Computed values

orthorhombic CoNiAgIr (space group Pmm2) | SevenNet-l3i5 (machine-learned potential) (remark: without LO-TO splitting) | top zone-centre optical mode: 264 cm-1
monoclinic ordered CsSi0.5Ge0.5H3 (space group Pm) | GGA-PBEsol (remark: without LO-TO splitting) | top zone-centre optical mode: 1873 cm-1
AuIn3As2Te2 (space group P-4m2), +4.5% shear strain between [110] and [001] | r²SCAN (remark: without LO-TO splitting) | top zone-centre optical mode: 209 cm-1
tetragonal ordered CsNa0.5Li0.5Te (space group P-4m2) | r²SCAN | total (electronic + ionic) dielectric constant: 9.2
NaCl-type InP, +0.5% equibiaxial strain in (110) | vdW-DF-C09 | volume: 21.0 A^3/atom [experiment: unstrained InP (F-43m): volume 25.41 Å³/atom (diffraction)]
monoclinic Li3Tl2Br5 (space group C2/m), +1% equibiaxial strain in (001) | GGA-PBEsol | elastic strain energy: 0.640 meV per atom | average in-plane stress (σxx + σyy)/2 (tensile > 0): 0.378 GPa
monoclinic ordered Sn0.25Ge0.125Si0.625 (space group Pm) | PET-MAD-S 1.6 (machine-learned potential) | elastic-constant Debye temperature TD: 362.5 K
tetragonal YRu2AsSi (space group I4mm) | GGA-PBEsol | formation enthalpy: -0.89 eV/atom